PBE gives HfTa5N6 (space group P-6m2) a volume of 10.9 Å^3/atom. PBEsol predicts that ZrPbS (space group P4/nmm) (at 1.5 GPa) has a volume of 21.0 Å^3/atom. PET-OMat-S+D3(BJ) (machine-learned potential) predicts that YSc2GaN4 (space group I-4m2) has a volume of 11.8 Å^3/atom. MACE-MPA-0+D3(BJ) (machine-learned potential) predicts that In2GaAlS6 (space group P-6m2) has a volume of 20.6 Å^3/atom. PBE predicts that Fe4Co3Ni (space group I4/mmm) has a volume of 11.5 Å^3/atom. GFN1-xTB (tight binding) predicts that ordered In0.5Ga0.5N (space group F-43m) has a volume of 15.0 Å^3/atom. LDA predicts that fcc Ti has a volume of 16.1 Å^3/atom. Measurements on Ti (P63/mmc) find a volume of 17.66 Å³/atom (diffraction). PET-OMat-S+D3(BJ) (machine-learned potential) gives YSc2Ga3N6 (space group C2) (+1% biaxial strain in the (010) plane) a volume of 11.2 Å^3/atom. GFN1-xTB (tight binding) gives ordered Sn0.25Si0.75 (space group P3m1) a volume of 24.1 Å^3/atom. PBE predicts that β-Si3N4 (space group P63/m) (initial symmetry P63/m) has a volume of 10.6 Å^3/atom. When Si3N4 (P63/m) is measured, the volume is 10.42 Å³/atom (diffraction). PBEsol gives ordered HgS0.8Se0.2 (space group Cm) a volume of 26.2 Å^3/atom. SevenNet-0+D3(BJ) (machine-learned potential) predicts that W2Mo2Se7Te (space group P3m1) has a volume of 20.7 Å^3/atom. MACE-MPA-0 (machine-learned potential) predicts that FePt (space group P-6m2) has a volume of 14.2 Å^3/atom. As measured, FePt (P4/mmm) has a volume of 13.80 Å³/atom (diffraction). MACE-MPA-0 (machine-learned potential) predicts that Fe8Co7Ni (space group P4/mmm) (pressurized to 9 GPa) has a volume of 11.2 Å^3/atom. PET-OMAD-S (machine-learned potential) predicts that KCdCl3 (space group Pm-3m) has a volume of 27.4 Å^3/atom. RPBE predicts that AuAgIn (space group F-43m) has a volume of 23.8 Å^3/atom. PBE predicts that Cs2CdS2O6 (space group R-3m) (pressurized to 1.5 GPa) has a volume of 18.1 Å^3/atom. r2SCAN+rVV10 predicts that ZnSnO3 (space group R3m) has a volume of 11.7 Å^3/atom. r2SCAN predicts that LaYAl2O6 (space group I-42m) (-1.5% isotropic strain within the (001) plane) has a volume of 10.3 Å^3/atom. LDA predicts that Ca4P2O (space group I4/mmm) (+0.75% isotropic strain within the (110) plane) has a volume of 20.7 Å^3/atom. Stillinger-Weber (force field) predicts that Cd2ZnTe3 (space group I-4m2) (-2% isotropic strain within the (001) plane) has a volume of 31.4 Å^3/atom. MS2 predicts that hcp Pt has a volume of 15.0 Å^3/atom. When Pt (Fm-3m) is measured, the volume is 15.08 Å³/atom (diffraction). SevenNet-0 (machine-learned potential) gives cubic perovskite BaTiO3 (relaxed from Pmmm) a volume of 13.1 Å^3/atom. When it is measured, the volume is 12.89 Å³/atom (diffraction). PBEsol gives Fe2Pt3PdNi2 (space group Pmm2) (-2.4% [001] uniaxial strain) a volume of 13.0 Å^3/atom. LAK gives hexagonal diamond Sn (space group P63/mmc) a volume of 38.1 Å^3/atom. In experiments on Sn (I41/amd), the volume is 27.05 Å³/atom (diffraction). MACE-MPA-0 (machine-learned potential) gives HgAl2Te4 (space group I-4) (at 2 GPa) a volume of 32.1 Å^3/atom. PBEsol gives Ni2Cu3 (space group C2/m) (-2% uniaxial strain along [100]) a volume of 10.9 Å^3/atom. LDA predicts that cubic HgTe (space group F-43m) has a volume of 33.6 Å^3/atom. In experiments on HgTe (F-43m), the volume is 34.01 Å³/atom (diffraction). r2SCAN predicts that ordered Si0.5Ge0.5 (space group Cm) has a volume of 21.3 Å^3/atom. PBE predicts that zincblende ZnSe (+0.5% isotropic strain within the (001) plane) has a volume of 23.6 Å^3/atom. As measured, unstrained ZnSe (F-43m) has a volume of 22.76 Å³/atom (diffraction). PBEsol gives Ti2N2O (space group Cmc21) (-1.5% biaxial strain in the (010) plane) a volume of 16.1 Å^3/atom. PBE gives MgGeO3 (space group I4/mcm) (pressurized to 5 GPa) a volume of 9.7 Å^3/atom. When MgGeO3 (C2/c) at ambient pressure is measured, the volume is 10.88 Å³/atom (293 K, diffraction).